Computed values

compound, symmetry, system, measured, theory, remark, calculated band gap [eV]
orthorhombic FePtRhV, Pmmm, at a pressure of 12 GPa, -, LAK, doubtful, 0.00
6R-tantalum diselenide, -, ε_biax = -0.5% in the (0001) plane, "unstrained TaSe2 (2H, P63/mmc): band gap = 0 eV (a metal, no gap)", rVV10, -, 0.00
monoclinic AgBi2ClS3, P21/m, ε_biax = +2% in the (001) plane, -, vdW-DF-cx, -, 0.42
triclinic Au2BaS3SeSi, P1, -, -, HSE06 hybrid DFT, -, 1.82
cubic BPt6Sc2, Fm-3m, in the Sc2Ni6B lattice, -, HSE06 hybrid DFT, -, 0.00
tetragonal BCoMgPt2, P4/mmm, -, -, HSE06 hybrid DFT, -, 0.00
rhombohedral ordered ZnS0.5Se0.5, R3m, -, -, HSE06@PBE, -, 2.51
Hf4MoCN4, I4mm, -, -, HSE06 hybrid DFT, -, 0.00
tetragonal HfInPd2, P4/mmm, +1.5% [100] uniaxial strain, "unstrained HfInPd2 (Heusler, Fm-3m): band gap = 0 eV (a metal, no gap)", r2SCAN+SOC, -, 0.00
cubic LiNiSnY, F-43m, -, -, WC, -, 0.45
rhombohedral AsAuKLi, R3m, -, -, HSE06 hybrid DFT, -, 0.00
orthorhombic Ag5AlPd3, Imm2, -, -, optB88-vdW, -, 0.00
trigonal H2O6P2Zr, P-3m1, ε_biax = -0.8% in the (0001) plane, -, r2SCAN meta-GGA, -, 5.06
face-centered cubic argon, -, at a pressure of 1.5 GPa, Ar (Fm-3m) at ambient pressure: band gap = 14.2 eV (exciton series limit in absorption and reflection), r2SCAN meta-GGA, -, 9.73
trigonal La2LuO9Y3, P3m1, ε_biax = +0.8% in the (10-10) plane, -, optPBE-vdW, -, 4.08
tetragonal HfO4Sn, P-4m2, at a pressure of 3 GPa, -, r2SCAN meta-GGA, -, 2.64
tetragonal Au2MgSe4Si, I-42m, -, -, HSE06 hybrid DFT, -, 0.86
monoclinic C2H4O2SSe, Pc, at a pressure of 4.5 GPa, -, r2SCAN+D3(BJ), -, 3.08
triclinic nitrogen (N), P-1, at a pressure of 3 GPa, "N2 (Pa-3): optical gap = 8.5 eV (film, 6 K, VUV absorption)", r2SCAN-L, -, 6.38
monoclinic CoSn, P21/c, -, "CoSn (P6/mmm): band gap = 0 eV (metallic, no gap)", HSE06 hybrid DFT, -, 0.00
rhombohedral In2ScSe4, R-3m, -, -, rev-vdW-DF2, -, 0.00
hexagonal Pd2Se, P63/mmc, in the Pd2Te lattice, "unstrained Pd2Se (phase not stated): band gap = 0 eV (a metal, no gap)", HSE06 hybrid DFT, -, 0.00
orthorhombic C2ScTa, Pmmn, -2% [100] uniaxial strain, -, r2SCAN meta-GGA, -, 0.00
monoclinic CoPt6Rh2Sc3, C2/m, ε_biax = -1.2% in the (001) plane, -, r2SCAN meta-GGA, -, 0.00
monoclinic B2K4LiNaP4, Cm, at a pressure of 1 GPa, -, HSE06 hybrid DFT, -, 2.53
Lu2Si2O7, C2/m, -, "optical gap = 7.15 eV (10 K, exciton peak in synchrotron VUV luminescence excitation)", B3PW91, -, 6.79
monoclinic CoNiPd2Si4, Pm, ε_biax = -3% in the (001) plane, -, LAK, -, 0.00
tetragonal CrMnV4, P4/mmm, ε_biax = -1.2% in the (100) plane, -, TASK, -, 0.00
C31H19N3, Cc, at 1.5 GPa, -, HSE06+D3(BJ), -, 2.98
orthorhombic AsCs4I, Imma, -, -, r2SCAN meta-GGA, doubtful: the gap is so narrow that the bands may be crossed or inverted, 0.02
monoclinic Cd4GeO8Si, P2/m, -, -, GW (G₀W₀@r2SCAN), -, 2.21
tetragonal Ca2GeSiSr2, P-4m2, at a pressure of 1.5 GPa, -, HSE06 hybrid DFT, -, 0.82